Formula & Symmetry & System & Theory & Remark & Result & measured \\
\hline
Sb4N6O & Pnnm & - & HSE & - & formation energy from the elements 0.7 eV per atom & - \\
Hf3IrPdIn3 & P-6 & - & HSE03 & - & DOS within ~0.2 eV of E$_{F}$ 0.345 states/eV per atom & - \\
tetragonal TaW$_{4}$V$_{4}$ & I4/mmm, tetragonal & - & r²SCAN & - & volumetric mass density 13.87 g cm⁻³; avg. NN distance r$_{NN}$ 2.650 Å; lattice parameter a 9.308 Å; unit-cell parameter c 3.096 Å; mean bond length between the V site and its 8 nearest neighbours 2.668 Å & - \\
rhombohedral ordered Ge$_{0.25}$Sn$_{0.75}$S$_{1.75}$Se$_{0.25}$ & R3m, rhombohedral & - & MACE-MPA-0 (machine-learned potential) & - & elastic constant C$_{44}$ 26.35 GPa; Poisson's ratio (Voigt–Reuss–Hill average) 0.250; polycrystalline longitudinal sound velocity 4.338 km/s; polycrystalline shear wave velocity 2.504 km/s; elastic Debye temperature θ$_{D}$ 289.7 K & - \\
PdGe & P63/mmc & - & r²SCAN & - & volume per atom 17 Å³ per atom & PdGe (Pnma): volume = 15.75 Å³/atom (diffraction) \\
tetragonal HfCo$_{2}$Ni$_{2}$Ga$_{3}$ & P$\bar{4}$m2, tetragonal & - & GGA-PBEsol & - & formation energy from the elements -0.4 eV per atom & - \\
monoclinic RbNbCl$_{6}$ & C2/m, monoclinic & on the lattice of RbVCl6 & HSE & doubtful & harmonic average of the effective mass of holes over crystal directions 4.299 m_0 & - \\
tetragonal Mg$_{5}$CrNi$_{2}$O$_{8}$ & P4/mmm, tetragonal & - & MS-B86bl & - & total magnetic moment per atom 0.4 Bohr magnetons per atom & - \\